DFT results

orthorhombic zirconium vanadium silicide (ZrVSi2) (Pmmm, orthorhombic) was studied in PBE (remark: doubtful), where its ⟨vF⟩ equals 3.536 10⁵ m/s.

Within r2SCAN, cubic SrPb3 intermetallic (Pm-3m, cubic) (+1% biaxial strain in the (111) plane) (remark: doubtful) is found to have a ⟨vF⟩ of 5.416 10⁵ m/s.

monoclinic AuIn3 intermetallic (C2/m, monoclinic) (-2.25% biaxial strain in the (001) plane, other dimensions held) was studied in PBEsol (remark: doubtful), where its ⟨vF⟩ equals 9.795 10⁵ m/s and its elastic strain energy equals 7.524 meV atom⁻¹.

ZrTiN2 (P-6m2) was studied in r2SCAN+rVV10 (remark: doubtful), where its ⟨vF⟩ equals 4.309 10⁵ m/s.

CoAgZn2 (P4/mmm) (-1% biaxial strain in the (001) plane) was studied in PBE, where its ⟨vF⟩ equals 4.489 10⁵ m/s.

hexagonal RhCo intermetallic (P-6m2, hexagonal) was studied in PBE, where its ⟨vF⟩ equals 3.523 10⁵ m/s, its spin polarization P close to the Fermi level equals -20.66 %, its Hill shear modulus equals 111.3 GPa, its VRH Young's modulus equals 285.2 GPa, its elastic stiffness coefficient c11 equals 383.3 GPa and its elastic stiffness coefficient c12 equals 148.1 GPa.

tetragonal CdSiSb2 (P4/mmm, tetragonal) (on the lattice of CuSiSb2) was studied in rev-vdW-DF2 (remark: doubtful), where its ⟨vF⟩ equals 10.40 10⁵ m/s.

trigonal AsAlNSb (P3m1, trigonal) (on the lattice of InAlNSb) was studied in LDA (remark: doubtful), where its ⟨vF⟩ equals 7.246 10⁵ m/s.

hexagonal cobalt selenide (CoSe) (P63/mmc, hexagonal) was studied in PBEsol (remark: doubtful), where its ⟨vF⟩ equals 3.247 10⁵ m/s.

Within PBEsol, CsCl-type AuLi (remark: doubtful) is found to have a ⟨vF⟩ of 11.09 10⁵ m/s.

Within PBEsol, Ti2RuFe (P4/mmm) is found to have a ⟨vF⟩ of 3.635 10⁵ m/s.

L12 LaPb3 (-2% biaxial strain in the (001) plane) was studied in LDA (remark: doubtful), where its ⟨vF⟩ equals 5.485 10⁵ m/s and its elastic strain energy equals 4.631 meV atom⁻¹.

Within PBE, PdCoO2 delafossite is found to have a ⟨vF⟩ of 4.615 10⁵ m/s.

Within PBEsol+D3(BJ), hexagonal SrSn2 intermetallic (P6/mmm, hexagonal) (remark: doubtful) is found to have a ⟨vF⟩ of 6.672 10⁵ m/s.

Within r2SCAN, delta-NbN is found to have a ⟨vF⟩ of 8.989 10⁵ m/s, a Hill shear modulus of 127.5 GPa, a VRH Young's modulus of 338.3 GPa, an energy relative to the P63/mmc phase of 203.8 meV atom⁻¹, a VRH Poisson's ratio of 0.327 and a longitudinal wave velocity of the polycrystalline aggregate of 7.736 km s⁻¹. When NbN (Fm-3m) is measured, the shear modulus is 165 GPa (Voigt average of elastic constants measured by neutron scattering), the Young's modulus is 360 GPa (cubic, 298 K) and the Poisson's ratio is 0.26 (sound velocity). When NbN (hexagonal epsilon-NbN, P63/mmc) is measured, the longitudinal speed of sound is 8.77 km/s (ceramic, 300 K, ultrasonic interferometry).

Within rSCAN, orthorhombic barium silicide (BaSi) (Cmcm, orthorhombic) (+3% biaxial strain in the (001) plane) (remark: doubtful) is found to have a ⟨vF⟩ of 3.337 10⁵ m/s.

Within RPBE, tetragonal tin zirconium germanide (SnZrGe2) (P-4m2, tetragonal) is found to have a ⟨vF⟩ of 3.493 10⁵ m/s, an elastic stiffness coefficient c11 of 60.58 GPa, an elastic stiffness coefficient c12 of 35.35 GPa, an elastic stiffness coefficient c13 of 41.83 GPa, an elastic stiffness coefficient c33 of 67.12 GPa and an elastic stiffness coefficient c44 of -1.67 GPa.

Within LDA, cubic CdMg2Sn intermetallic (F-43m, cubic) is found to have a ⟨vF⟩ of 9.247 10⁵ m/s.

Within PBE, tetragonal FeAu2Ni intermetallic (P4/mmm, tetragonal) (remark: not the ground state) is found to have a ⟨vF⟩ of 2.327 10⁵ m/s, a spin polarization P close to the Fermi level of -74.94 % and a maximum local spin moment of 3.116 Bohr magnetons.

tetragonal CoAgAl intermetallic (I4mm, tetragonal) (-0.8% uniaxial strain along [001]) was studied in rev-vdW-DF2, where its ⟨vF⟩ equals 4.552 10⁵ m/s, its elastic strain energy equals 0.190 meV atom⁻¹ and its applied uniaxial stress (σ > 0 for tension) equals -0.587 GPa.

tetragonal cadmium tin sulfide (CdSnS2) (P4mm, tetragonal) (at 0.5 GPa) was studied in rev-vdW-DF2, where its ⟨vF⟩ equals 3.813 10⁵ m/s.

wüstite (FeO) (-2% biaxial strain in the (001) plane) was studied in LDA, where its ⟨vF⟩ equals 3.136 10⁵ m/s, its maximum local spin moment equals 3.324 Bohr magnetons, its elastic strain energy equals 4.478 meV atom⁻¹ and its average in-plane stress (σxx + σyy)/2 (tensile > 0) equals -3.055 GPa. When FeO (Fm-3m) is measured, the ordered moment is 4.03 μB (for Fe, for the composition Fe₀.₉₉O, at 8 K, by neutron diffraction, on a powder).

Within revPBE, fcc In (remark: doubtful) is found to have a ⟨vF⟩ of 13.38 10⁵ m/s.

trigonal zirconium telluride (ZrTe2) (P-3m1, trigonal) was studied in PBE (remark: doubtful), where its ⟨vF⟩ equals 5.308 10⁵ m/s.

Within PBE, ZrRuN2 (P-6m2) (remark: doubtful) is found to have a ⟨vF⟩ of 2.656 10⁵ m/s.

Ag2CuSn (P3m1) was studied in vdW-DF-C09 (remark: doubtful), where its ⟨vF⟩ equals 10.35 10⁵ m/s.

Within PW91, rhombohedral CuNi intermetallic (R-3m, rhombohedral) (on the lattice of PdNi) is found to have a ⟨vF⟩ of 3.019 10⁵ m/s and a maximum local spin moment of 0.308 Bohr magnetons.

Within PBEsol, tetragonal InAl2 intermetallic (I4/mmm, tetragonal) (at 4 GPa) is found to have a ⟨vF⟩ of 12.73 10⁵ m/s.

Within PBE, ScMg3 (Pm-3m) (remark: doubtful) is found to have a ⟨vF⟩ of 4.302 10⁵ m/s.

trigonal VSSe (P3m1, trigonal) was studied in AM05, where its ⟨vF⟩ equals 2.983 10⁵ m/s.

rhombohedral lithium iron oxide (LiFeO2) (R3m, rhombohedral) was studied in PBE (remark: not the ground state), where its ⟨vF⟩ equals 1.341 10⁵ m/s and its spin polarization P close to the Fermi level equals 12.90 %.

Within PBEsol, tetragonal AgGaSn intermetallic (I4mm, tetragonal) (+2% biaxial strain in the (001) plane) (remark: doubtful) is found to have a ⟨vF⟩ of 10.89 10⁵ m/s and an elastic strain energy of 2.872 meV atom⁻¹.